{"formula": "Ga₂Te₂ClI", "case": "freestanding sheet, +3% biaxial strain in its plane", "xc": "PW91", "directional harmonic mean hole mass ⟨1/mh*⟩⁻¹ [mₑ]": 0.436}
{"formula": "BaCaSn₂O₆", "sg": "#123", "case": "on the lattice of BaPbSn2O6", "xc": "DFT-r2SCAN", "remark": "doubtful", "directional harmonic mean hole mass ⟨1/mh*⟩⁻¹ [mₑ]": 1.698}
{"formula": "lead zirconate titanate 50/50 (Pb₂ZrTiO₆)", "sg": "#123", "xc": "WC", "directional harmonic mean hole mass ⟨1/mh*⟩⁻¹ [mₑ]": 0.431}
{"formula": "zircon-type ScPO4", "sg": "I41/amd", "case": "+0.75% uniaxial strain along [110]", "xc": "DFT-r2SCAN", "remark": "doubtful", "directional harmonic mean hole mass ⟨1/mh*⟩⁻¹ [mₑ]": 2.481}
{"formula": "CaMg₂Bi₂", "sg": "#164", "xc": "DFT-PBEsol", "directional harmonic mean hole mass ⟨1/mh*⟩⁻¹ [mₑ]": 0.103, "measured": "hole mass = 0.46 m_e (single crystal, density-of-states mass from room-temperature Seebeck and Hall data)"}
{"formula": "HfTiZr₂O₈", "sg": "#121", "xc": "DFT-PBE", "directional harmonic mean hole mass ⟨1/mh*⟩⁻¹ [mₑ]": 1.678}
{"formula": "NaScHf2O6", "sg": "I-42m", "xc": "DFT-PBE", "directional harmonic mean hole mass ⟨1/mh*⟩⁻¹ [mₑ]": 1.250}
{"formula": "Li₈S₃O", "sg": "#221", "case": "+2.25% biaxial strain in the (001) plane, other dimensions held", "xc": "DFT-PBEsol", "directional harmonic mean hole mass ⟨1/mh*⟩⁻¹ [mₑ]": 0.768, "energy relative to the unstrained structure [meV atom⁻¹]": 4.757, "mean biaxial stress (tension positive) [GPa]": 2.521}
{"formula": "rock-salt silver monobromide", "sg": "#225", "xc": "DFT-PBEsol", "directional harmonic mean hole mass ⟨1/mh*⟩⁻¹ [mₑ]": 0.496, "measured": "hole mass = 1.1 m_e"}
{"formula": "2H-tungsten(IV) sulfide", "sg": "#194", "case": "+1.5% biaxial strain in the (0001) plane", "xc": "rVV10", "directional harmonic mean hole mass ⟨1/mh*⟩⁻¹ [mₑ]": 0.626, "energy relative to the unstrained structure [meV atom⁻¹]": 6.939, "mean biaxial stress (tension positive) [GPa]": 3.891, "measured": "WS2 (single layer, P63/mmc): hole mass = 0.39 m_e (monolayer, film, 300 K, parabolic fit of ARPES bands)"}
{"formula": "HfTi3O8", "sg": "Pm", "case": "+2% biaxial strain in the (001) plane, other dimensions held", "xc": "DFT-PBE", "directional harmonic mean hole mass ⟨1/mh*⟩⁻¹ [mₑ]": 2.390}
{"formula": "ScGaO3", "sg": "R32", "case": "on the lattice of InGaO3", "xc": "DFT-PBE", "remark": "doubtful", "directional harmonic mean hole mass ⟨1/mh*⟩⁻¹ [mₑ]": 1.224}
{"formula": "CHfSiO₆", "sg": "#1", "case": "+3% biaxial strain in the (100) plane", "xc": "DFT-PBE", "directional harmonic mean hole mass ⟨1/mh*⟩⁻¹ [mₑ]": 2.507}
{"formula": "PbSiS₄", "sg": "#82", "xc": "GLLB-SC", "directional harmonic mean hole mass ⟨1/mh*⟩⁻¹ [mₑ]": 0.726}
{"formula": "PbGeO₂", "sg": "#8", "case": "at 8 GPa", "xc": "GLLB-SC", "remark": "doubtful", "directional harmonic mean hole mass ⟨1/mh*⟩⁻¹ [mₑ]": 1.909}
{"formula": "Sc2GeHfO7", "sg": "Cm", "case": "+2% biaxial strain in the (001) plane, other dimensions held", "xc": "DFT-r2SCAN", "remark": "doubtful", "directional harmonic mean hole mass ⟨1/mh*⟩⁻¹ [mₑ]": 3.171}
{"formula": "anatase TiO2", "sg": "I41/amd", "case": "at 9 GPa", "xc": "DFT-PBE", "directional harmonic mean hole mass ⟨1/mh*⟩⁻¹ [mₑ]": 1.418, "measured": "TiO2 (anatase, I41/amd) at ambient pressure: hole mass = 0.8 m_e (298 K)"}
{"formula": "Sc3BN4", "sg": "Pm", "case": "at 9 GPa", "xc": "optB86b-vdW", "directional harmonic mean hole mass ⟨1/mh*⟩⁻¹ [mₑ]": 1.063}
{"formula": "Cu2InGaO4", "sg": "P2/m", "case": "-2% uniaxial strain along [100]", "xc": "DFT-r2SCAN", "remark": "doubtful", "directional harmonic mean hole mass ⟨1/mh*⟩⁻¹ [mₑ]": 1.096}
{"formula": "Ba₃B₂As₄", "sg": "#19", "xc": "DFT-PBEsol", "directional harmonic mean hole mass ⟨1/mh*⟩⁻¹ [mₑ]": 1.560}
{"formula": "cubic perovskite strontium hafnium oxide", "case": "at 8 GPa", "xc": "rSCAN", "remark": "doubtful", "directional harmonic mean hole mass ⟨1/mh*⟩⁻¹ [mₑ]": 1.208}
{"formula": "GaAl₂N₃", "sg": "#71", "case": "+0.8% uniaxial strain along [100]", "xc": "DFT-r2SCAN", "remark": "doubtful", "directional harmonic mean hole mass ⟨1/mh*⟩⁻¹ [mₑ]": 0.741}
{"formula": "ScInAlGaN₄", "sg": "#74", "case": "+1.6% biaxial strain in the (010) plane, other dimensions held", "xc": "DFT-PBEsol", "remark": "doubtful", "directional harmonic mean hole mass ⟨1/mh*⟩⁻¹ [mₑ]": 0.573}
{"formula": "karrooite (MgTi2O5)", "sg": "Cmcm", "case": "+2% biaxial strain in the (100) plane, other dimensions held", "xc": "DFT-PBEsol", "remark": "doubtful", "directional harmonic mean hole mass ⟨1/mh*⟩⁻¹ [mₑ]": 1.124}
{"formula": "Sc₄InAlN₆", "sg": "#8", "case": "+3.6% shear strain between [100] and [010]", "xc": "DFT-PBEsol", "directional harmonic mean hole mass ⟨1/mh*⟩⁻¹ [mₑ]": 0.662, "energy relative to the unstrained structure [meV atom⁻¹]": 4.983, "shear stress σs [GPa]": 4.045}
{"formula": "corundum-type dirhodium trioxide", "xc": "DFT-PBEsol", "directional harmonic mean hole mass ⟨1/mh*⟩⁻¹ [mₑ]": 2.120}
{"formula": "MnNiP₂S₆", "sg": "#5", "xc": "TASK", "directional harmonic mean hole mass ⟨1/mh*⟩⁻¹ [mₑ]": 0.951, "maximum local spin moment [μ_B]": 4.387}
{"formula": "PbGeSi₂O₈", "sg": "#156", "xc": "PBEsol+U", "directional harmonic mean hole mass ⟨1/mh*⟩⁻¹ [mₑ]": 2.278}
{"formula": "NaCuRe₂O₈", "sg": "#82", "xc": "AM05", "remark": "doubtful", "directional harmonic mean hole mass ⟨1/mh*⟩⁻¹ [mₑ]": 5.491}
{"formula": "K₃S₂O", "sg": "#143", "case": "+1.6% biaxial strain in the (0001) plane, other dimensions held", "xc": "DFT-PBE", "remark": "doubtful", "directional harmonic mean hole mass ⟨1/mh*⟩⁻¹ [mₑ]": 3.944}
{"formula": "HfSn₂SiO₈", "sg": "#65", "case": "-1.5% biaxial strain in the (001) plane", "xc": "DFT-PBEsol", "directional harmonic mean hole mass ⟨1/mh*⟩⁻¹ [mₑ]": 1.726, "energy relative to the unstrained structure [meV atom⁻¹]": 6.288, "mean biaxial stress (tension positive) [GPa]": -5.832}
{"formula": "ordered Sn₀.₂Si₀.₈C", "sg": "#44", "xc": "PBE+D3(BJ)", "directional harmonic mean hole mass ⟨1/mh*⟩⁻¹ [mₑ]": 0.576}